{"formula": "GeBi2Te4", "case": "nanosheet, -1% uniaxial strain along the shortest lattice vector", "xc": "GLLB-SC", "computed minimum direct band gap [eV]": 1.843}
{"formula": "SnGeO4", "sg": "I-4m2", "xc": "r²SCAN", "computed minimum direct band gap [eV]": 2.633}
{"formula": "NaCl-type AgCl", "case": "ε_biax = +2% in the (001) plane, all other strains zero", "xc": "GW (G₀W₀@LDA)", "computed minimum direct band gap [eV]": 4.834, "lab value": "unstrained AgCl (Fm-3m): smallest direct gap 5.1 eV (roughly, at an unstated temperature, from the absorption edge)"}
{"formula": "triclinic BiPF10", "sg": "P-1", "xc": "PBE0@PBE", "computed minimum direct band gap [eV]": 4.804}
{"formula": "cubic In3GaP4", "sg": "P-43m", "xc": "PBE0@PBE", "computed minimum direct band gap [eV]": 2.309, "lab value": "In0.75Ga0.25P (P63mc): band gap 1.6 eV (nanostructure, 10 K, photoluminescence assigned to band-to-band emission)"}
{"formula": "Al3As2Sb", "sg": "I-4m2", "case": "+1% biaxial strain in the (001) plane", "xc": "LDA", "computed minimum direct band gap [eV]": 1.244}
{"formula": "rhombohedral K3Cu3As2", "sg": "R-3m", "xc": "LDA", "computed minimum direct band gap [eV]": 1.055}
{"formula": "rhombohedral B5P3As2", "sg": "R3m", "case": "ε_biax = +3% in the (0001) plane, all other strains zero", "xc": "PBE0", "computed minimum direct band gap [eV]": 3.896}